C13H16Ru (P-1), at 8 GPa by HSE06+D3(BJ) (remark: without LO-TO splitting) → highest zone-center phonon frequency 3313 cm⁻¹
HfGeSeTe3 (Cmc21), at 4 GPa by r2SCAN+D3(BJ) → lattice constant a 3.861 Å, lattice constant b 15.42 Å, lattice constant c 10.36 Å, density 7.676 g/cm³, mean distance to the nearest neighbour 2.635 Å, shortest distance from Hf to its first shell of neighbours 2.732 Å
magnesium boron nitride (P4/mmm), uniaxial [001] strain of +0.5% by evGW0@r2SCAN → calculated smallest direct gap 2.246 eV
AlW2TiC2 (P63/mmc), +3% isotropic strain within the (0001) plane by DFT (PBEsol) → volume 12 Å³ per atom
Ga4P3Bi (I-42m) by hybrid DFT (HSE06) → onset of strong absorption (10 per μm) 2.452 eV, refractive index at 193 nm 1.529, extinction coefficient at 193 nm 2.801
Sn3Te4 (R-3m) by r2SCAN+rVV10 → volume 32 Å³ per atom
SnMgSeTe (P63mc) by hybrid DFT (HSE06) → mean electron effective mass 0.33 electron masses
LuVBiO (Pmma) by WC → net magnetic moment 0.0 μB per atom
Ba3SrAu2O (P1) by DFT (PBEsol) → density of states within about 0.4 eV of the Fermi level 0.697 states/eV per atom
hexagonal diamond Si (P63/mmc) by DFT-LDA → volume 20 Å³ per atom [observed: Si (Fd-3m): volume = 20.02 Å³/atom (300 K, diffraction)]
ilmenite-type magnesium metagermanate (R-3) by DFT (PBEsol) → volume 10 Å³ per atom [observed: volume = 9.67 Å³/atom (diffraction)]
GaHg2AgTe4 (I-4) by TASK → hole mass (harmonic mean over directions) 0.091 m_e
aluminum diboride (P6/mmm) by DFT (r2SCAN) → lattice constant a 2.994 Å, lattice constant c 3.267 Å, density 3.181 g/cm³, mean distance to the nearest neighbour 1.945 Å, shortest distance from Al to its first shell of neighbours 2.379 Å, longest distance from Al to its first shell of neighbours 2.379 Å [observed: a = 3.01, c = 3.25 Å (C32), density = 3.17 g/cm³ (hexagonal, X-ray density)]
SnSc4SbTe2 (P2/m), using the Sc4SnAsTe2 cell parameters by DFT-LDA → calculated band gap 0.0 eV
Pb4CdS5 (I4/mmm) by MACE-MPA-0 (machine-learned potential) → shear modulus (Hill average) 20.40 GPa, Young's modulus (Hill average) 52.31 GPa, elastic constant C11 71.49 GPa, elastic constant C12 39.39 GPa, elastic constant C13 12.69 GPa, elastic constant C33 88.16 GPa
Ga2Pt2ScIn (P-3m1) by PET-MAD-S 1.6 (machine-learned potential) → volume 17 Å³ per atom
Pb3Au2 (P63/mmc) by DFT (r2SCAN) (remark: without LO-TO splitting) → highest zone-center phonon frequency 101 cm⁻¹
HgSnSe (R3m) by DFT (PBEsol) → volume 34 Å³ per atom
Cd6BeSe7 (R3) by DFT (PBEsol) (remark: without LO-TO splitting) → highest zone-center phonon frequency 448 cm⁻¹
wurtzite-derived beryllium silicon nitride, -0.5% isotropic strain within the (010) plane by DD-r2SCANH → calculated band gap 7.4 eV
Bi2CaO6 (P-31m) by WC → calculated band gap 1.1 eV
CoMn (Pm-3m) by WC → net magnetic moment 2.0 μB per atom
CdSn2Se2Te (Fmmm) by PET-OMat-S (machine-learned potential) → formation energy -0.4 eV per atom
TaTiW4 (C2/m), -1.6% uniaxial strain along [010] by DFT (r2SCAN) → longest distance from Ti to its first shell of neighbours 2.788 Å, mean transverse strain 0.458 %
TiHfSe4 (C2) by PBEsol+DMFT → largest lasting moment of a d shell in the paramagnet 0.051 μB, largest instantaneous moment of a d shell 1.454 μB
HfSnSi2O8 (I-4m2) by DFT (PBEsol) → elastic constant C13 148.2 GPa, elastic constant C33 463.2 GPa, elastic constant C44 98.92 GPa, Poisson's ratio (Hill average) 0.300, longitudinal speed of sound in a polycrystal 7.507 km/s, transverse speed of sound in a polycrystal 4.010 km/s
ReAg2F6 (P-3m1) by DFT-LDA (remark: doubtful: it includes the strain energy of another functional's geometry) → formation energy -1.6 eV per atom
SnCoFe (P63/mmc) by DFT (r2SCAN) → calculated band gap 0.0 eV
double perovskite AgCs2AsCl6, using the Cs2AgSbCl6 cell parameters by M05-2X → calculated band gap 4.6 eV
TiHfSr2Se6 (P4mm) by r2SCAN-L → density of states within about 0.2 eV of the Fermi level 0.161 states/eV per atom
PbZnCu2S4 (Ama2) by DFT-LDA (remark: doubtful: it includes the strain energy of another functional's geometry) → formation energy -0.4 eV per atom
CaH2Te2 (P-3m1) by rVV10 → elastic constant C13 8.96 GPa, elastic constant C33 18.70 GPa, elastic constant C44 9.40 GPa, Poisson's ratio (Hill average) 0.346